SevenNet-0+D3(BJ) (machine-learned potential) predicts that Al₂ScYO₆ (P3̄m1) has an elastic stiffness c44 of 129.4 GPa.

PET-OMAD-S (machine-learned potential) gives CuAu-ordered GaP₀.₅As₀.₅ an elastic stiffness c44 of 53.42 GPa, a VRH Poisson's ratio of 0.261, a hardness (Vickers, empirical estimate) of 6.146 GPa, a polycrystalline longitudinal elastic wave velocity v_l of 5.139 km/s, a polycrystalline transverse sound velocity of 2.922 km/s and a Debye temperature from elastic wave velocities of 348.5 K.

GGA-PBEsol gives Ga5AlP5Sb (P3m1) (on the lattice of Ga5AlAs5Sb) an elastic stiffness c44 of 34.58 GPa.

PET-OMAD-S (machine-learned potential) predicts that Tl₃AgNa₄ (P4̄m2) has an elastic stiffness c44 of 19.68 GPa.

Measurements on NbP (I41md) find a C44 of 109 GPa (tetragonal non-centrosymmetric, single crystal, 77 K, ultrasound pulse-echo). PET-OMAD-S (machine-learned potential) predicts that NbP (I4₁md) has an elastic stiffness c44 of 91.18 GPa, a VRH Poisson's ratio of 0.276, a polycrystalline longitudinal elastic wave velocity v_l of 6.752 km/s, a polycrystalline transverse sound velocity of 3.757 km/s and a Debye temperature from elastic wave velocities of 498.8 K.

Measurements on TiN (Fm-3m) find a C44 of 163 GPa (cubic). GGA-PBE gives TiN an elastic stiffness c44 of 165.4 GPa.

In the lab, Ir (Fm-3m) shows a C44 of 256 GPa (single crystal, 300 K), a Poisson's ratio of 0.26 (fcc, 298 K, annealed), a longitudinal speed of sound of 5.38 km/s (298 K), a transverse speed of sound of 3050 m/s, or 3.05 km/s (fcc) and a Debye temperature of 420 K (calorimetric, limit T to 0 K). GGA-PBE gives Ir an elastic stiffness c44 of 258.9 GPa, a VRH Poisson's ratio of 0.247, a polycrystalline longitudinal elastic wave velocity v_l of 5.392 km/s, a polycrystalline transverse sound velocity of 3.125 km/s and a Debye temperature from elastic wave velocities of 423.2 K.

PET-OMat-S (machine-learned potential) gives Nb₂N₃ (P3̄m1) an elastic stiffness c44 of 146.8 GPa, a VRH Poisson's ratio of 0.263, a polycrystalline longitudinal elastic wave velocity v_l of 8.556 km/s, a polycrystalline transverse sound velocity of 4.852 km/s and a Debye temperature from elastic wave velocities of 729.4 K.